Computed values

r2SCAN meta-GGA gives Y10B14O3 in P-3m1 a D_calc of 5.34 g/cc, an E_hull (compound itself excluded from the hull) of 31 meV per atom, a cohesion energy of 6.23 eV per atom and an electronic density of states at the Fermi level N(E_F) of 0.32 per eV per atom. PBEsol+DMFT at 600 K with a fixed double counting gives Fe2TiGa in Fm-3m (double counting: fixed, kelvin: 600) a magnetic-ion contribution to the states at the poorer edge of the DMFT gap (0 if there is no gap or a wide band sets it) of 0.00 %. r2SCAN meta-GGA gives Sr₂YAlO₅ in Pnma, no. 62 an E_f of -3.3 eV per atom. r²SCAN+rVV10 gives FeInIrS₅ in P2/m, no. 10 an E_f of -0.5 eV per atom. r2SCAN meta-GGA gives the (001) MnCo₂As surface in I-4m2, no. 119 a surface energy γ of 1.1 J/m². r²SCAN+rVV10 predicts that CuMgCrTe3 in C2/m has an E_f of -0.4 eV per atom. r2SCAN meta-GGA predicts that MgAl₂SiO₆ in P2₁/c, no. 14 has a D_calc of 3.37 g/cc, an E_hull (compound itself excluded from the hull) of 24 meV per atom and a cohesion energy of 6.23 eV per atom. r2SCAN meta-GGA predicts that CaCeEuYBi₂Au₂O₁₂ in P1, no. 1 has a D_calc of 8.18 g/cc and a cohesion energy of 5.04 eV per atom. r2SCAN meta-GGA predicts that MgB₄O₇ (magnesium tetraborate) in P6₁22, no. 178 has a shear modulus G of 153 GPa and an E-modulus of 369 GPa. DFT (PBEsol) predicts that TiNi (nickel titanium) in P31m, no. 157 has a volume of 13 A^3/atom. As measured, TiNi (P21/m) has a volume of 13.64 Å³/atom (diffraction). r2SCAN meta-GGA predicts that Mn2IrAl in I-4m2 has a D_calc of 9.90 g/cc, an E_hull (compound itself excluded from the hull) of -28 meV per atom, a cohesion energy of 4.87 eV per atom and an electronic density of states at the Fermi level N(E_F) of 0.42 per eV per atom. self-consistent phonons (a learned potential corrected by r²SCAN, on DFT's structure as the potential relaxed it when warm) gives TiFe₄Si₃ in P4/mmm, no. 123 (temperature: 300) a static frequency of the softest supercell mode at 300 K from SCPH with an r2SCAN-corrected MLIP of 117 cm⁻¹, a static ω of the softest cell-doubling phonon (T = 300 K, SCPH, r²SCAN-corrected ML potential) of 117 cm⁻¹, a static frequency of the lowest Γ-point optical phonon at 300 K from SCPH with an r2SCAN-corrected potential of 210 cm⁻¹, an anharmonicity measure σ including zero-point motion at 300 K from SCPH with an r2SCAN-corrected potential of 0.13, a SCPH atomic volume at 300 K using an r2SCAN-corrected potential of 10.79 A^3/atom and a vibrational free energy F_vib at T = 300 K (SCPH, r²SCAN-corrected ML potential) of 34.8 meV per atom. r2SCAN meta-GGA gives Ca₃LaGaSb₄ in Cc, no. 9 a computed smallest valence-to-conduction band separation at the same k-point of 0.24 eV. r2SCAN meta-GGA predicts that the (711) NaCaNi₂Ti₈N₁₂ surface in C2/m, no. 12 has a vacuum work function of 3.2 eV. r2SCAN meta-GGA predicts that Bi₂O₃ (bismuth(III) oxide) in R3, no. 146 has a net magnetization of 0.0 μ_B/atom. r²SCAN+rVV10 predicts that the (001) Rb₂KI₂ surface in P4/nmm, no. 129 has a vacuum work function of 1.8 eV. r2SCAN meta-GGA gives NaCaYTe₃ in P3m1, no. 156 a volume of 32 A^3/atom. r2SCAN meta-GGA predicts that FeHf₂ZrN₅ in Cmc2₁, no. 36 has an E_f of -1.4 eV per atom. r²SCAN+rVV10 gives InNbTe₃ in P3, no. 143 a volume of 31 A^3/atom. r2SCAN meta-GGA predicts that Al₂SnSi₂ in Pmma, no. 51 has a net magnetization of 0.0 μ_B/atom. r2SCAN meta-GGA gives SrO in P63/mmc a shear modulus G of 26 GPa and an E-modulus of 70 GPa. As measured, SrO (Fm-3m) has a shear modulus of 58.7 GPa (300 K, Hill average of single-crystal elastic constants) and a Young's modulus of 146.9 GPa (240 K, Hill average of single-crystal elastic constants). r2SCAN meta-GGA predicts that W9Si34 in C2/m (no spin) has a D_calc of 6.37 g/cc, a cohesion energy of 5.29 eV per atom and an electronic density of states at the Fermi level N(E_F) of 0.246 per eV per atom. r2SCAN meta-GGA predicts that ordered Sc₀.₄Ga₀.₆N in P2/m, no. 10 has a computed band gap of 1.1 eV. r2SCAN meta-GGA predicts that SrV₃NSe₄ in C2/m, no. 12 has a largest local moment of 1.55 μ_B, a saturation magnetization of 0.00 T and an energy gain of the FM state over the most stable alternative spin configuration of -17 meV per magnetic atom. r2SCAN meta-GGA gives Co3SnSi in Pmmm a net magnetization of 0.3 μ_B/atom. r2SCAN meta-GGA gives WSi2 in Pnma a min. optical phonon freq. (Γ point) of 138 cm⁻¹ and a highest zone-centre vibrational wavenumber excluding the longitudinal-optical (LO) shift of 475 cm⁻¹. In experiments on WSi2 (I4/mmm), the highest zone-centre phonon is 450 cm⁻¹ (film, Raman scattering). r²SCAN+U gives MgNi₂GeO₅ in Imma, no. 74 a volume of 10 A^3/atom. r2SCAN meta-GGA gives the (100) surface of K₃VO₄ (tripotassium vanadate) in I-42m, no. 121 (remark: perhaps lowered by a distortion) a surface energy γ of 0.4 J/m². r2SCAN meta-GGA predicts that cubic lithium antimonide has a net magnetization of 0.0 μ_B/atom. r2SCAN meta-GGA predicts that Co₂N (dicobalt nitride) in Pn-3m, no. 224 has a K_0 of 133 GPa. r²SCAN+U gives MnCrVO6 in Pc a largest local moment of 2.52 μ_B and a saturation magnetization of 0.00 T. r2SCAN meta-GGA predicts that Sr₅VSb₄ in P1, no. 1 has an E_f of -1.1 eV per atom.